Simulation summary

1. CuBe2GaSe4 in I-42m: DD-r2SCANH with spin-orbit coupling calculated band gap Eg 2.87 eV
2. InGeI3 in Pnma: DFT-HSE06 calculated band gap Eg 2.32 eV
3. CuCoTe2 (copper cobalt telluride) in P3m1, trigonal: r2SCAN+rVV10 calculated band gap Eg 0.00 eV
4. Sn3CrGe3Te7 in R3, rhombohedral: DFT-r2SCAN calculated band gap Eg 0.00 eV
5. La4O4SeS2 in Amm2: G0W0 with spin-orbit coupling calculated band gap Eg 3.68 eV
6. ZnBeS2 in Pna21: DFT-HSE06 calculated band gap Eg 4.65 eV
7. Zn4Ni3Ta3Cs6As10 in P-4m2, tetragonal: DFT-r2SCAN calculated band gap Eg 0.00 eV
8. H6O13N4 in P1, triclinic: DFT-HSE06 calculated band gap Eg 5.10 eV
9. YRbP4O12 in P2_1/c, monoclinic: DFT-HSE06 calculated band gap Eg 7.58 eV
10. Hf2N2Te in P2_1/m, monoclinic: G0W0 with spin-orbit coupling calculated band gap Eg 1.91 eV
11. AsP in Pnma, orthorhombic: DFT-HSE06 calculated band gap Eg 0.00 eV; vs lab value: AsP (alloy, Cmce): band gap 0.23 eV (FTIR absorption)
12. W2Se3S in Pnma, orthorhombic: DFT-HSE06 calculated band gap Eg 1.69 eV
13. Y2CrO6 (yttrium chromium oxide) in Pnma, orthorhombic: DFT-HSE06 calculated band gap Eg 3.21 eV
14. Zn3BeO4 (zinc beryllium oxide) in I-42m, tetragonal: DFT-HSE06 calculated band gap Eg 3.39 eV
15. Al2GeSiAs2O12 in Cmm2, orthorhombic: DD-r2SCANH with spin-orbit coupling calculated band gap Eg 5.70 eV
16. SrTiO3 in Ima2: DFT-r2SCAN calculated band gap Eg 2.39 eV; vs lab value: SrTiO3 (perovskite): band gap 3.2 eV (n-type anode, band-gap light photon energy)
17. BaSrO2 in R-3m: DD-RSH-CAM with spin-orbit coupling calculated band gap Eg 5.28 eV
18. BaTa2Se4 (barium tantalum selenide) in Pbcm, orthorhombic: optB88-vdW calculated band gap Eg 0.51 eV
19. GeSi2 in P-6m2, hexagonal: DFT-HSE06 calculated band gap Eg 0.59 eV
20. MgZnAs4 (magnesium zinc arsenide) in F222, orthorhombic: G0W0 with spin-orbit coupling calculated band gap Eg 1.90 eV
21. ZnAl2 in P-3m1: DFT-r2SCAN calculated band gap Eg 0.00 eV
22. HoLiGe2Te4 in Pbam, orthorhombic: DFT-HSE06 (remark: 4f levels left out) calculated band gap Eg 1.19 eV
23. CsTbMgTe3 (cesium terbium magnesium telluride) in Cmcm, orthorhombic: DFT-HSE06 (remark: 4f levels left out) calculated band gap Eg 2.34 eV
24. TbAgSe2 (terbium silver selenide) in Pnma, orthorhombic: DFT-HSE06 (remark: 4f levels left out) calculated band gap Eg 2.68 eV
25. chalcopyrite AlCuS2: DFT-HSE06 calculated band gap Eg 3.14 eV; vs lab value: band gap 3.5 eV (chalcopyrite, direct)
26. Ti3Te2O12 in P-31c: DFT-HSE06 calculated band gap Eg 3.70 eV
27. Cu21Mn3Si3O32P5 in P3, trigonal: DFT-HSE06 calculated band gap Eg 1.92 eV
28. AgBe2AlTe4 (silver beryllium aluminum telluride) in I-4, tetragonal: DFT-HSE06 calculated band gap Eg 2.33 eV
29. Na5InC12(BH4)2 in P2_1/m, monoclinic: r2SCAN+rVV10 calculated band gap Eg 0.00 eV
30. InSr2SbO6 in P2_1/c, monoclinic: DFT-HSE06 calculated band gap Eg 3.56 eV; vs lab value: optical gap 4.0 eV (roughly, leaving aside a weak absorption at lower energies, at room temperature, by diffuse reflectance, on a powder)
31. BaTiO3 (barium titanium oxide) in Pnma, orthorhombic: DFT-HSE06 calculated band gap Eg 4.41 eV; vs lab value: BaTiO3 (P4mm): band gap 3.3 eV (n-type)
32. Li4RhH5 in I4/m: DFT-r2SCAN calculated band gap Eg 0.00 eV